First-principles data

| Compound | Symmetry | System | Functional | Remark | Result | experiment |
|---|---|---|---|---|---|---|
| zinc-blende AlP | F-43m | - | rSCAN | - | calculated direct band gap 3.890 eV | smallest direct gap 3.6 eV (298 K, at zone centre) |
| AgSb$_2$AlTe$_5$ | P3m1, No. 156 | Sn substituting for Al, 1 out of 4 | rev-vdW-DF2 | - | density of states N(E) averaged over approximately E$_F$ ± 0.4 eV 0.281 states/eV per atom | - |
| In$_4$N$_3$P | P$\bar{4}$3m, No. 215 | S substituting for P, 1 out of 4 | DFT (r2SCAN) | - | unit-cell parameter a 5.226 Å; doped-site bond distance d$_{avg}$, averaged over the 4 nearest neighbours 2.507 Å; relative change in volume per atom 0.057 % | - |
| InGaAlAs$_3$(11$\bar{2}$0) surface | P3m1, No. 156 | t$_{film}$ = 8.2 Å | HSEsol | - | ionisation energy 5.57 eV | - |
| Al3GaN4 | Pm-3m | Sn substituting for Ga, 1 in 4 | DFT (r2SCAN) | - | calculated max. energy gap near E$_F$ 2.137 eV; calculated E$_{gap}$ (HOMO-LUMO) 0.000 eV | Al0.75Ga0.25N (alloy, wurtzite, P63mc): band gap 5.25 eV (film, 300 K, deep-UV photoluminescence) |
| TaWSe$_4$ | P$\bar{6}$m2, No. 187 | Sb substituting for Se (next to 3 W), 1 out of 16 | PBE+D3(BJ) | - | unit-cell parameter a 3.364 Å; lattice parameter c 12.64 Å; doped-site bond distance d$_{avg}$, averaged over the 3 nearest neighbours 2.758 Å; relative change in volume per atom 0.214 % | - |
| Hg$_3$STe$_2$ | P3m1, No. 156 | - | Stillinger-Weber (force field) | - | volume 30.5 Å3/atom | - |
| PbSb$_2$Te$_4$ | R$\bar{3}$m, No. 166 | - | rev-vdW-DF2 | - | volume 33.2 Å3/atom | - |
| Sb$_2$Te$_3$ | R$\bar{3}$m, No. 166 | isolated sheet, 1-layer | PW91 | - | calculated direct band gap 0.801 eV | - |
| alpha-quartz SiO2 | P3121 | neutral O interstitial, 27-atom cell, O-rich | PBE+D4 | doubtful: it includes the strain energy of another functional's geometry | formation energy E$_f$ 1.95 eV | - |
| Y3CdGaS7 | P63 | - | DFT (PBEsol) | doubtful | hole eff. mass (directional harmonic avg.) 0.780 m_e | - |
| MoSeTe | P$\bar{3}$m1, No. 164 | - | DFT (r2SCAN) | - | calculated band gap 0.57 eV | - |